{"formula": "Cr", "sg": "Im-3m", "case": "+0.5% biaxial strain in the (001) plane", "xc": "PBEsol", "volume [Å³ per atom]": 11.3, "experimental value": "unstrained Cr (Im-3m): volume 11.99 Å³/atom (diffraction)"}